Computed values

DFT (r2SCAN) gives LiCuO in I4/mmm, #139 an energy of formation of -1.30 eV/atom. When it is measured, the formation enthalpy is -391.9 kJ/mol (powder, 298 K, oxide melt drop solution calorimetry).